Calculated properties

1. α-MgCl2 [R-3m], +3% biaxial strain in the (0001) plane, other dimensions held: PBEsol+D3(BJ) strain-induced change in total energy 8.821 meV atom⁻¹, ⟨σ∥⟩ (tension positive) 2.531 GPa
2. MgZnAsF [P3m1]: PBEsol hole effective mass (harmonic mean over directions) 0.688 m₀
3. Zr3Si3N8 [R3], -2.4% (0001) biaxial strain: mBJ theoretical min. direct gap 3.327 eV
4. CaF2-type CoSi2: r2SCAN V/N 13 A^3/atom; vs experiment: volume = 12.87 Å³/atom (diffraction)